Computed values

When ordered MgAs0.5P0.5 (#19) is calculated with r2SCAN, the volume is 21 Å³ per atom.
We ran r²SCANh on Ca6GeO8 (#225) and found that its volume is 14 Å³ per atom.
We ran r²SCAN+rVV10 on NaInO2 (#166) and found that its volume is 12 Å³ per atom.
We ran r²SCAN+rVV10 on scheelite-type KReO4 and found that its volume is 16 Å³ per atom. As measured, KReO4 (I41/a) has a volume of 16.92 Å³/atom (diffraction).
When Lu3Sc2Ge3 (#193) is calculated with PBEsol, the volume is 21 Å³ per atom.
When 1T-GeTe2 (P-3m1) is calculated with r²SCAN+D4, the volume is 29 Å³ per atom.
We ran r²SCAN+rVV10 on KNaAl2Sb8 (#31) and found that its volume is 32 Å³ per atom.
We ran r2SCAN on GdTaON2 (Pna21) and found that its volume is 13 Å³ per atom.
When Cs5SiBiAs2 (#62) is calculated with r2SCAN, the volume is 42 Å³ per atom.
When ordered Mg0.2Cd0.8Cu (#123) is calculated with r2SCAN, the volume is 16 Å³ per atom.
When NbRuB2 (#26) is calculated with PBEsol, the volume is 10 Å³ per atom.
When Ca4YO5 (#87) is calculated with r2SCAN, the volume is 14 Å³ per atom.
We ran r²SCAN+rVV10 on HgMoAs2Se2 (#156) and found that its volume is 23 Å³ per atom.
When BiAuTe3 (R3m) is calculated with r²SCAN+D4, the volume is 29 Å³ per atom.
When Cu3NiO4 (#12) is calculated with r²SCAN+U, the volume is 11 Å³ per atom.
We ran r2SCAN on V2MoO6 (#136) and found that its volume is 10 Å³ per atom.